r2SCAN+U gives BaLa₈CoSi₆O₂₆ (P3, #143) a mean atomic volume of 13.8 A^3/atom.

r2SCAN+rVV10 gives SrSCl (Immm, #71) a mean atomic volume of 27.1 A^3/atom.

r2SCAN+rVV10 predicts that Bi5Ga2O12 (C2/m) has a mean atomic volume of 13.3 A^3/atom.

Experimentally, MnMoO4 (C2/m) has a volume of 14.23 Å³/atom (diffraction). r2SCAN+U gives wolframite-type MnMoO₄ (P2/c, #13) a mean atomic volume of 11.4 A^3/atom.

r2SCAN+rVV10 gives InAl2As3 (Cc) a mean atomic volume of 24.3 A^3/atom.

DFT-r2SCAN gives Sr₁₁CaLu₂₄O₄₈ (Imm2, #44) a mean atomic volume of 14.0 A^3/atom.

HSE06+D3 gives LiAlTeSe (Pna21) a mean atomic volume of 24.9 A^3/atom.

DFT-HSE06 gives Sr3Al3N5 (P-1) a mean atomic volume of 14.6 A^3/atom.

r2SCAN+rVV10 predicts that BeSnSb₂ (I4̄2d, #122) (spin-paired calculation) has a mean atomic volume of 27.8 A^3/atom.

r2SCAN+rVV10 predicts that CuInSiSe4 (I-4) has a mean atomic volume of 24.6 A^3/atom.

r2SCAN+rVV10 predicts that La₂Te₂S (Cmc2₁, #36) has a mean atomic volume of 33.2 A^3/atom.

DFT-r2SCAN gives Cd₃₁MoO₁₆Te₁₆ (C2, #5) a mean atomic volume of 23.8 A^3/atom.